First-principles data

According to r2SCAN+DMFT at 600 K with no U on the anions, Ti4Sc3N8 (R-3m) (double counting: following, bands: r2scan, kelvin: 600, wavelength: 5000) has an E_g from paramagnetic DMFT optics of 0.0 eV, a DMFT reflectance at 5000 nm of 94 %, an α(5000 nm) from DMFT of 34.6 per μm, an optical spectral weight ratio SW_DMFT/SW_band (0.5 eV cutoff) of 97 %, a flat-surface solar absorptivity calculated by DMFT of 66 % and a T_vis of a 10 nm metal film from DMFT of 56 %.
Experimentally, KI (Fm-3m) has a volume of 43.78 Å³/atom (diffraction). At the r2SCAN+rVV10 level, KI (Pm-3m) shows a volume of 38 Å3/atom.
At the Meep, on r2SCAN with the gap of HSE06 level, pyrite-type NiS2 (Pa-3) shows a wire-grid polarizer extinction ratio at 193 nm of 39.2 dB and a wire-grid transmittance T at λ = 193 nm of 26 %.
At the DFT (LDA) level, the (101) facet of Pd3Se4 (C2/m) shows a surface energy of 0.5 J m-2.
At the r2SCAN with the gap of HSE06, with independent particles level, Bi2O3 (P-421c) shows an optical constant k of the film at 248 nm of 1.16 and an index of refraction of the film at 248 nm of 3.05.
According to r2SCAN+rVV10, ordered InAs0.5P0.5 (P-4m2) has a κ_L along a at 300 K (BTE, r2SCAN) of 38.68 W m-1 K-1, a BTE-calculated b-direction phonon thermal conductivity κ_ph at 300 K in r2SCAN of 38.68 W m-1 K-1, a lattice thermal conductivity κ_L in the c direction at 300 K from the phonon BTE with the r2SCAN functional of 36.00 W m-1 K-1, a κ-weighted median phonon MFP (r2SCAN, BTE, 300 K) of 949.9 nm, an isotope-pure κ_ph at T = 300 K, averaged over directions (BTE, r2SCAN) of 37.89 W m-1 K-1 and a Γ_4ph/Γ_total of heat-carrying phonons at 300 K (r2SCAN, BTE) of 33.0 %.
At the DFT-r2SCAN level, ordered Mg0.5Zn0.5Al2S4 (F-43m) shows an ε_∞ (r2SCAN) of 5.45.
At the DFT-r2SCAN level, the (10-12) facet of hexagonal TiB2 shows a surface energy of 3.9 J m-2.
At the r2SCAN+U level, CoMnCr4O8 (F-43m) shows a density ρ of 5.04 g cm⁻³ and an energy above the lowest-energy combination of other phases of 1 meV atom⁻¹.
According to DFT-r2SCAN, HfMgSb2O8 (Immm) has a magnetic moment of 0.0 μB/atom.
According to r2SCAN+rVV10, Bi3TlK2 (P-3m1) has a magnetic moment of 0.0 μB/atom.
At the Boltzmann equation in r2SCAN+U, with H's mass set to 16 level, MoO2H (Pmn21) (temperature: 300, mass of: H, mass: 16.0) (remark: without scattering by spins) shows a κ_l,avg (300 K, BTE, r2SCAN+U, mass of one element modified) of 26.52 W m-1 K-1, a lattice thermal conductivity along the most conductive direction at 300 K from the Boltzmann transport equation (r2SCAN+U, atomic mass of one element changed) of 28.33 W m-1 K-1, a lattice thermal conductivity along the least conductive direction at 300 K (BTE, r2SCAN+U, atomic mass of one element modified) of 24.97 W m-1 K-1, a lattice thermal conductivity anisotropy ratio κ_max/κ_min at 300 K (BTE, r2SCAN+U, one element's mass changed) of 1.13, an average isotopically pure lattice thermal conductivity at 300 K (BTE, r2SCAN+U, atomic mass of one element modified) of 27.71 W m-1 K-1 and an a-axis lattice thermal conductivity at 300 K (BTE, r2SCAN+U, atomic mass of one element modified) of 26.26 W m-1 K-1.
According to DFT-r2SCAN, the (100) facet of MgLiH3 (Pnma) has a surface energy of 0.6 J m-2.
At the DFT-HSE06 level, LiAlW4Si7N16 (R3m) shows a theoretical bandgap of 2.8 eV.
At the DFT-r2SCAN level, the (310) facet of Al2MgS4 (Fd-3m) shows a surface energy of 0.6 J m-2.
In the lab, Mo0.5W0.5S2 (R3m) shows a band gap of 2.2 eV (nanostructure, 1 layer, 295 K, scanning tunnelling spectroscopy). At the DFT-HSE06 level, WMoS4 (R3m) shows a theoretical bandgap of 1.3 eV.
At the DFT-r2SCAN level, RuRe2B (Cmcm) shows a magnetic moment of 0.0 μB/atom.
According to DFT-r2SCAN, defect chalcopyrite ZnGa2Te4 (I-4) has an ε_∞ (r2SCAN) of 9.09.
At the r2SCAN, with independent particles level, Ni3P (Pnma) shows an optical constant k of the film at 193 nm of 1.58 and an index of refraction of the film at 193 nm of 1.91.
At the r2SCANh level, Al5Mg3ScC6 (P31m) shows a volume of 12 Å3/atom.
At the DFT-r2SCAN level, K3TeSeSCl (Pm) shows an ε_∞ (r2SCAN) of 3.52.
At the DFT-HSE06 level, Mg2Be2TiN4 (R-3m) shows a theoretical bandgap of 1.7 eV.
When BiVO4 (C2/c) is measured, the bulk modulus is 150 GPa. According to r2SCAN+D4, tetragonal scheelite BiVO4 (I41/a) has a B_0 of 142 GPa.
At the r2SCAN, from the optical spectrum level, KBaBi2O6 (Fm-3m) shows an ω_p,intra of 3.97 eV.